Crystal; Space group; System; Theory; Remark; Result; lab value
SnSi3O8; P3m1; -; AM05; -; atomic volume 20.0 A^3/atom; -
TaTiSi2; R-3m; -1% biaxial strain in the (0001) plane; DFT-r2SCAN; -; "density of electronic states g(E) within roughly 0.2 eV on either side of the Fermi level 0.557 states/eV per atom; avg. Fermi velocity vF 4.448 10⁵ m/s"; -
Zn2SeTe; R3m; -1.2% biaxial strain in the (0001) plane; DFT-PBEsol; -; strain energy 3.365 meV/atom; -
Hf3Sr2BaO9; P4/mmm; -; MACE-MPA-0+D3(BJ) (machine-learned potential); without LO-TO splitting; highest Γ-point phonon frequency 823 cm^-1; -
CrBa2TeO6; R-3m; -; DFT-r2SCAN; -; magnetic moment per atom 0.00 μB per atom; -
ZrHf3C2N2; I4/mmm; -; DFT-r2SCAN; -; density of electronic states g(E) within roughly 0.2 eV on either side of the Fermi level 0.212 states/eV per atom; -
Hf2PtNiGe2; P-4m2; -1% biaxial strain in the (001) plane; DFT-PBEsol; -; "strain energy 2.680 meV/atom; average in-plane stress (tensile positive) -2.468 GPa"; -
Pb2NCl; R-3m; -; DFT-PBE; -; atomic volume 23.2 A^3/atom; -
SnCdF6; R-3; -; revPBE; -; calculated minimum direct energy gap 4.005 eV; -
CsBiF6; R-3; -; r²SCAN+rVV10; -; calculated minimum direct energy gap 3.400 eV; -
Ge-II; -; -; PET-OMat-S (machine-learned potential); -; atomic volume 19.3 A^3/atom; Ge (Fd-3m): volume = 22.64 Å³/atom (298 K, diffraction)
AlB3N4; P-43m; -; GW (G0W0@PBE); -; calculated minimum direct energy gap 5.121 eV; -
CrCoSbO6; P42nm; -; PBE+U; -; "unit-cell parameter a 4.572 Å; lattice parameter c 9.215 Å"; -
Cu4In3AlO8; P2/m; at 6 GPa; DFT-r2SCAN; -; electron effective mass 0.52 mₑ; -
Au2AlPbO4; P-6m2; +3% biaxial strain in the (0001) plane; PET-OMat-S (machine-learned potential); -; "strain energy 9.954 meV/atom; average in-plane stress (tensile positive) 3.540 GPa"; -
Nb2NaKO6; R3m; +2.4% shear strain between [0001] and [1-100]; DFT-PBE; -; electron effective mass 0.70 mₑ; -
In3P2As; C222; +0.5% uniaxial strain along [010]; GFN1-xTB (tight binding); -; "strain energy 0.081 meV/atom; σ_uniaxial (tensile > 0) 0.197 GPa"; -
rocksalt InAs; -; +1.6% uniaxial strain along [110]; DFT (LDA); -; calculated band-gap energy 0.00 eV; unstrained InAs (phase not stated): band gap = 0.36 eV (typical value)
Ti8C5; R-3m; +3% biaxial strain in the (0001) plane, other dimensions held; DFT-PBEsol; -; "density of electronic states g(E) within roughly 0.4 eV on either side of the Fermi level 0.518 states/eV per atom; strain energy 29.93 meV/atom; average in-plane stress (tensile positive) 12.48 GPa"; -
AlGa3O6; Cm; -; DFT-PBEsol; -; "shortest O–neighbor distance in the first coordination shell 1.835 Å; distance from oxygen to the furthest atom in its first coordination sphere 2.067 Å"; -
InBN2; P3m1; -; DFT-PBE; doubtful; orientationally averaged electronic relative permittivity εr,∞ 7.749; -
NbTaSeTe3; P3m1; -; vdW-DF2; -; density of electronic states g(E) within roughly 0.2 eV on either side of the Fermi level 1.143 states/eV per atom; -
InS; Fm-3m; -; PET-OMat-S (machine-learned potential); -; ΔHf -0.41 eV/atom; InS (Pnnm): formation enthalpy = -138.1 kJ/mol (298.15 K)
GaAg2Sr; R-3m; -; PET-OMat-S (machine-learned potential); -; frequency of the lowest Γ-point optical mode (negative values denote imaginary frequencies) 24.38 cm^-1; -